At the PBE+D2 level, a neutral phosphorus interstitial (P(i)) in AlB3P4 (space group P-43m) (32-atom simulation cell, with respect to the elemental phases) (remark: doubtful: it includes the strain energy of another functional's geometry) shows an energy of formation of 3.7 eV.
At the GGA-PBE level, SnSi (space group P63mc) shows a volumetric mass density of 4.364 g cm⁻³, a mean nearest-neighbor separation of 2.624 Å, a lattice parameter a of 4.277 Å, a unit cell dimension c of 7.050 Å, a mean Si–neighbor distance (4 nearest neighbors) of 2.627 Å and a mean Sn–neighbor distance (4 nearest neighbors) of 2.627 Å.
At the HSE06@PBE level, Ga6TeSe5 (space group Cm) shows a calculated direct band gap of 1.522 eV.
According to GGA-PBEsol, MgZn4S5 (space group Imm2) has a heat of formation of -0.9 eV per atom.
According to LDA, Mg5ZnO6 (space group Cmmm) has a calculated band gap of 2.9 eV.
According to r²SCAN, Nb2W2Mo (space group I4/mmm) has a density of states within about 0.4 eV of the Fermi energy of 0.511 states/eV per atom.
According to PBE0@PBE, the (100) surface of Ga3As2Sb (space group Imm2) (4.1 Å thick layer) has an electron affinity of 3.1 eV.
According to r²SCAN, gallium substituting for tin (GaSn) (site 1 of 2) in NaLiSn4As4 (space group P-1) (site fraction 1/12) has a substitution energy of 0.1 eV.
At the HSE06@PBE level, the (100) surface of SrCdSbF (space group P4/nmm) (4.4 Å thick layer) shows a calculated direct band gap of 0.893 eV.
At the LDA level, CuO (space group P42/mmc) shows a density of states within about 0.4 eV of the Fermi energy of 0.565 states/eV per atom.
At the HSEsol level, the (001) surface of LiNbO3 (space group C2/c) (14.7 Å thick layer) shows an E_vac − E_VBM of 7.2 eV.
At the LDA level, Cd5Hg2ZnSe8 (space group Cm) (remark: doubtful: it includes the strain energy of another functional's geometry) shows a heat of formation of -0.4 eV per atom.
At the LDA level, a (110) film of CeTe (about 8 Å thick, with Bi for the outermost Ce) shows a largest atomic spin magnetic moment of 0.520 Bohr magnetons.
According to PET-OMAD-S+D3(BJ) (machine-learned potential), WSTe (space group P-3m1) has an atomic volume of 20 Å³/atom.
According to GGA-PBEsol, the (11-20) surface of NiAl2 (space group P-3m1) (11.1 Å thick layer) has a workfunction of 4.3 eV.
At the SCAN level, Sc3InN4 (space group P-43m) shows a formation energy referenced to the F-43m phases of ScN and InN of -1.442 meV per atom.
According to GGA-PBE, a neutral hydrogen vacancy defect (VH) in rocksalt NiH (32-atom simulation cell, H-rich chemical potentials) (remark: doubtful: it includes the strain energy of another functional's geometry) has an energy of formation of 0.0 eV.
At the GGA-PBE level, Cd2Zn2Te3Se (space group Fmm2) shows a volumetric mass density of 5.451 g cm⁻³, a mean nearest-neighbor separation of 2.633 Å, a lattice parameter a of 8.846 Å, a lattice constant b of 8.888 Å, a unit cell dimension c of 12.67 Å and a mean Te–neighbor distance (4 nearest neighbors) of 2.766 Å.
At the GGA-PBE level, arsenic substituting for germanium (AsGe) in A15 Nb3Ge (site fraction 1/8) shows a substitution energy of -0.3 eV.
According to LDA, the (001) surface of CoSbS (space group P213) (5.8 Å film) has an E_vac − E_VBM of 4.6 eV.
At the GGA-PBEsol level, ScInAlBP4 (space group Cm) shows a mean In–neighbor distance (4 nearest neighbors) of 2.608 Å and a mean Sc–neighbor distance (4 nearest neighbors) of 2.565 Å.
According to MEAM (force field), Cr3Fe4 (space group C2/m) has a bulk modulus K of 183 GPa.
At the HSE level, the (111) surface of PdTe2 (space group Pa-3) (11.4 Å film) shows a calculated band gap of 0.0 eV. Measurements on bulk PdTe2 (P-3m1) find a band gap of 0 eV (a metal, no gap).
According to GGA-PBE, AuIn2 (space group Fm-3m) has a heat of formation of -0.2 eV per atom. Experiment gives it a formation enthalpy of -18 kcal/mol (298.15 K).